DFT results

At the r²SCAN, at 300 K with vibrations level, CrNiSb$_2$ in P$\bar{3}$m1, trigonal shows a vibrationally corrected r²SCAN volume at 300 K of 19.47 A^3/atom.

At the r²SCAN+rVV10, at 300 K with vibrations level, MgBeSe2 in I-42d shows a vibrationally corrected r²SCAN volume at 300 K of 21.35 A^3/atom.

According to r²SCAN, at 300 K with vibrations, AlWO$_4$ in C2/m, monoclinic has a vibrationally corrected r²SCAN volume at 300 K of 9.98 A^3/atom. In experiments on it, the volume is 9.78 Å³/atom (diffraction).

At the r²SCAN, at 300 K with vibrations level, Sc2IrO6 in P42/mnm shows a vibrationally corrected r²SCAN volume at 300 K of 11.77 A^3/atom.

At the r²SCAN, at 300 K with vibrations level, MgCo2O4 in Pnma shows a vibrationally corrected r²SCAN volume at 300 K of 8.57 A^3/atom.

According to r²SCAN, at 300 K with vibrations, ScSbO$_4$ in I4$_1$md, tetragonal has a vibrationally corrected r²SCAN volume at 300 K of 11.94 A^3/atom.